MACE-MPA-0 (machine-learned potential) run on Pd2GeSi [Fm-3m] finished: VRH shear modulus G = 4.36 GPa, Young's modulus (Voigt–Reuss–Hill average) = 12.94 GPa, stiffness matrix element C11 = 141.6 GPa, stiffness matrix element C12 = 119.7 GPa, stiffness matrix element C44 = 2.09 GPa, Poisson's ratio (Voigt–Reuss–Hill average) = 0.483
HSE06 run on cubic MnIn12 [Im-3, no. 204] finished: calculated band gap = 0.00 eV
GGA-PBEsol run on hexagonal Ca2AuCuP2 [P-6m2, no. 187], +0.5% biaxial strain in the (10-10) plane finished: mean atomic volume = 19.3 A^3/atom
HISS+SOC run on trigonal Ga5Al3TeSe7 [P3m1, no. 156], -2.25% biaxial strain in the (0001) plane finished: calculated smallest valence-to-conduction band gap at the same k-point = 1.389 eV
PET-OMAD-S (machine-learned potential) run on YInCu [I4mm] finished: stiffness matrix element C44 = 42.01 GPa, Poisson's ratio (Voigt–Reuss–Hill average) = 0.286, longitudinal sound velocity vl (polycrystalline) = 3.989 km/s, polycrystalline transverse sound velocity = 2.182 km/s, θD from elastic constants = 265.1 K
LDA run on tetragonal Mg2AuRh [P4/mmm, no. 123] (remark: doubtful) finished: avg. Fermi velocity vF = 6.244 10⁵ m/s
r²SCAN run on monoclinic RuSi [P21/c, no. 14] finished: electron-phonon resistivity at 300 K = 47.8 μΩ-cm
GGA-PBEsol run on hexagonal La2GaZn2Ge [P-6m2, no. 187] finished: D(E) averaged from about 0.2 eV below to about 0.2 eV above EF = 1.012 states/eV per atom, VRH shear modulus G = 41.05 GPa, Young's modulus (Voigt–Reuss–Hill average) = 103.2 GPa, stiffness matrix element C11 = 139.4 GPa, stiffness matrix element C12 = 49.96 GPa, stiffness matrix element C13 = 49.12 GPa
GGA-PBEsol run on tetragonal SiC [P42/mnm, no. 136] finished: calculated band gap = 1.93 eV; vs lab value: SiC (P63mc): band gap = 3.33 eV (optical)
MACE-MPA-0 (machine-learned potential) run on orthorhombic Ta2PdSi2 [Immm, no. 71] finished: maximum zone-centre vibrational frequency of the computational cell = 491.9 cm⁻¹
r2SCAN+rVV10 run on NiCu2Sn4 [C2/m] finished: D(E) averaged from about 0.2 eV below to about 0.2 eV above EF = 0.323 states/eV per atom
PET-OMat-S (machine-learned potential) run on monoclinic Mo3Ag [P2/m, no. 10] finished: frequency of the lowest Γ-point optical mode (negative values denote imaginary frequencies) = 63.49 cm⁻¹
HSE03 run on tetragonal ZrTiCu2Si4 [P4mm, no. 99] finished: calculated band gap = 0.00 eV
GGA-PBEsol run on monoclinic InGa2SbAs2 [Cm, no. 8] finished: VRH shear modulus G = 32.56 GPa, Young's modulus (Voigt–Reuss–Hill average) = 82.26 GPa, Poisson's ratio (Voigt–Reuss–Hill average) = 0.263, empirical-model Hv = 4.917 GPa, longitudinal sound velocity vl (polycrystalline) = 4.279 km/s, polycrystalline transverse sound velocity = 2.426 km/s
LDA run on Ti4S5 [I4/m] finished: mean atomic volume = 15.2 A^3/atom
SCAN+rVV10 run on AgInSn2 [P4/mmm] finished: D(E) averaged from about 0.2 eV below to about 0.2 eV above EF = 0.393 states/eV per atom, avg. Fermi velocity vF = 9.790 10⁵ m/s
optB88-vdW run on rhombohedral CaIn2SnO6 [R3, no. 146], at 9 GPa finished: calculated smallest valence-to-conduction band gap at the same k-point = 2.282 eV
SevenNet-l3i5 (machine-learned potential) run on tetragonal Cs2K2OI2 [I4/mmm, no. 139] finished: VRH shear modulus G = 3.18 GPa, Young's modulus (Voigt–Reuss–Hill average) = 8.69 GPa, stiffness matrix element C11 = 22.91 GPa, stiffness matrix element C12 = 12.05 GPa, stiffness matrix element C13 = 4.23 GPa, stiffness matrix element C33 = 15.27 GPa
OFR2 run on tetragonal CaPd2GeSi [I4mm, no. 107] finished: D(E) averaged from about 0.2 eV below to about 0.2 eV above EF = 0.520 states/eV per atom
PET-OMat-S (machine-learned potential) run on trigonal MgCd3Zn2Se6 [P3m1, no. 156], +2.4% biaxial strain in the (11-20) plane, other dimensions held finished: frequency of the lowest Γ-point optical mode (negative values denote imaginary frequencies) = 25.00 cm⁻¹
r²SCAN run on trigonal Nb7MoC4 [P3m1, no. 156] finished: crystal density = 7.908 g/cm3, average distance from each atom to its closest neighbor = 2.174 Å, cell length a = 6.246 Å, unit-cell edge length c = 4.937 Å, average distance from Mo to its 3 nearest neighbors = 2.142 Å, average distance from Nb to its 3 nearest neighbors = 2.190 Å
r2SCAN+D4 run on anticotunnite Li2O, +0.5% uniaxial strain along [010] (remark: without LO-TO splitting) finished: maximum zone-center phonon frequency (no LO-TO splitting) = 689 cm⁻¹; vs lab value: unstrained Li2O (antifluorite, Fm-3m): highest zone-centre phonon = 520 cm⁻¹ (powder, Raman spectroscopy)
HSE06 run on monoclinic LaInSe3 [P21/m, no. 11] finished: average electron effective mass = 0.74 m0
EAM (force field) run on monoclinic PtAu2 [C2/m, no. 12] finished: frequency of the lowest Γ-point optical mode (negative values denote imaginary frequencies) = 63.99 cm⁻¹